## carobbiite (potassium fluoride), -1% biaxial strain in the (001) plane
PET-OMat-S (machine-learned potential) results
volume: 20 Å³/atom
lab value: unstrained KF (Fm-3m): volume = 19.11 Å³/atom (diffraction)

## CuAu-ordered In₀.₅Ga₀.₅Sb (P4̄m2)
LDA results
volume: 30 Å³/atom

## γ-CuI (F-43m)
PBEsol results
volume: 26 Å³/atom
lab value: volume = 27.74 Å³/atom (diffraction)

## B2 CuPd (Pm3̄m)
PBEsol results
volume: 13 Å³/atom
lab value: volume = 13.34 Å³/atom (diffraction)

## zirconium(III) nitride (ZrN) (P6₃/mmc)
PBE results
volume: 12 Å³/atom
lab value: ZrN (Fm-3m): volume = 11.99 Å³/atom (diffraction)

## platinous sulfide (PtS) (P4₂/mmc)
PBE results
volume: 19 Å³/atom
lab value: volume = 18.36 Å³/atom (diffraction)

## GaBAs₂ (P4̄m2), -1% biaxial strain in the (001) plane
PET-MAD-S 1.6 (machine-learned potential) results
volume: 18 Å³/atom

## CaNi₂As₂ (I4/mmm)
PET-OMAD-S (machine-learned potential) results
volume: 16 Å³/atom

## PtCu₂ (P3̄m1)
EAM (force field) results
volume: 12 Å³/atom

## heazlewoodite (trinickel disulphide)
PBE results
volume: 13 Å³/atom
lab value: volume = 13.60 Å³/atom (diffraction)

## rock salt calcium monotelluride, at 0.5 GPa
rev-vdW-DF2 results
volume: 31 Å³/atom
lab value: CaTe (Fm-3m) at ambient pressure: volume = 31.93 Å³/atom (diffraction)

## 8H-carborundum, started as P63mc (form 1)
GFN1-xTB (tight binding) results
volume: 11 Å³/atom
lab value: volume = 10.34 Å³/atom (8-layer polytype, diffraction)

## bcc elemental chromium, at 4 GPa
PBEsol results
volume: 11 Å³/atom
lab value: Cr (Im-3m) at ambient pressure: volume = 11.99 Å³/atom (diffraction)

## TiNbSi (P3m1)
vdW-DF-cx results
volume: 17 Å³/atom

## cubic perovskite CsCdF3 (Pm-3m)
rSCAN results
volume: 18 Å³/atom

## rock salt hafnium(III) nitride
PBE results
volume: 12 Å³/atom
lab value: volume = 11.53 Å³/atom (diffraction)

## trilithium antimonide (Li₃Sb) (Fm3̄m)
LDA results
volume: 16 Å³/atom
lab value: volume = 17.75 Å³/atom (diffraction)

## Ti (Fm-3m)
LDA results
volume: 16 Å³/atom
lab value: Ti (P63/mmc): volume = 17.64 Å³/atom (diffraction)

## rhombohedral KNbO3 (R3m), at 2 GPa
PET-OMAD-S (machine-learned potential) results
volume: 13 Å³/atom
lab value: KNbO3 (P4mm) at ambient pressure: volume = 12.98 Å³/atom (diffraction)

## GaAlAs2 (P3m1), at 4 GPa
r2SCAN results
volume: 22 Å³/atom

## zinc-blende GaP (F-43m)
PET-OMAD-S (machine-learned potential) results
volume: 20 Å³/atom
lab value: volume = 20.24 Å³/atom (diffraction)

## cubic BAs (F-43m)
PBE+D3(BJ) results
volume: 14 Å³/atom
lab value: volume = 13.63 Å³/atom (diffraction)

## cubic sodium monosulfide
vdW-DF results
volume: 24 Å³/atom
lab value: volume = 23.39 Å³/atom (diffraction)

## NaCl-type barium monosulfide, +1% biaxial strain in the (001) plane
PET-OMAD-S (machine-learned potential) results
volume: 32 Å³/atom
lab value: unstrained BaS (Fm-3m): volume = 32.58 Å³/atom (diffraction)